First-principles data

DFT (PBE) gives pyrite-type ZnS₂ a lowest optical phonon frequency at Γ (imaginary shown as negative) of 74.02 1/cm.
AM05 gives SrAg₂ZrSe₄ (Cmm2) a formation energy from the elements of -0.97 eV atom⁻¹.
DFT (PBEsol) predicts that ordered Ta₀.₂₅Nb₀.₇₅Bi (C2) has a formation energy from the elements of 0.31 eV atom⁻¹.
HSE06@PBE predicts that In₄Al₂P₃As₃ (Pmm2) ((001) biaxial strain, ε = -2%) has a computed Eg (direct) of 1.407 eV.
r2SCAN meta-GGA predicts that MgNiFe₄O₈ (R3m) ((0001) biaxial strain, ε = -2.4%) (remark: not the ground state) has a net spin moment of 1.57 Bohr magnetons per atom. As measured, MgNiFe4O8 (alloy, Fd-3m) has a saturation moment per atom of 0.2132 μB (nanostructure, 5 K, SQUID saturation magnetization).
PET-OMAD-S (machine-learned potential) gives SrHfPt2 (Amm2) an average volume per atom of 21.5 Å³ per atom.
SCAN predicts that a free-standing 2D crystal of MoS₂ has a computed band gap of 1.75 eV.
PET-OMAD-S (machine-learned potential) predicts that CaZn₂Pb₂ (P4/nmm) (remark: without LO-TO splitting) has a highest phonon wavenumber at q = 0 (without LO–TO splitting) of 190 1/cm.
MACE-MPA-0 (machine-learned potential) predicts that WAs₂ (I4/mmm) has an elastic modulus C44 of 6.40 GPa and a ν_VRH of 0.403.
DFT (PBE) predicts that V₅Ga₂As (Pbam) has a formation energy from the elements of -0.21 eV atom⁻¹.
GLLB-SC gives GaAl2BN4 (P3m1) (at 3 GPa) a computed band gap of 5.42 eV.
GW (G0W0 from PBEsol) predicts that cubic perovskite CaSnO₃ (Pm3̄m) has a computed band gap of 2.96 eV. In experiments on CaSnO3 (orthorhombic perovskite), the band gap is 4.4 eV.
DFT (PBE) gives ZnSiO₃ (Ibam) ((001) biaxial strain, ε = -1.5%) a cell length a of 9.328 angstrom, a lattice constant b of 10.85 angstrom, a lattice constant c of 5.599 angstrom, a ρ of 3.317 g/cm3, a mean nearest-neighbour distance of 1.697 angstrom and a shortest center-to-vertex distance in the O coordination polyhedron of 1.629 angstrom. In experiments on unstrained ZnSiO3 (amorphous), the density is 3.86 g/cm³ (glass).
r2SCAN meta-GGA gives ordered Zr₀.₂₅Ti₀.₇₅Si₀.₅Ge₀.₅ (Pm) ((010) biaxial strain, ε = -0.8%) an average volume per atom of 16.0 Å³ per atom.
PBEsol+D3(BJ) predicts that InGaAlP₃ (Cm) (pressurized to 4 GPa) has an average volume per atom of 20.7 Å³ per atom.
DFT (PBEsol) gives Ba₂In₂O₅ (Ima2) (uniaxial strain ∥ [100]: -1%) (remark: doubtful) a hole effective mass mh* harmonically averaged over directions of 0.728 m0.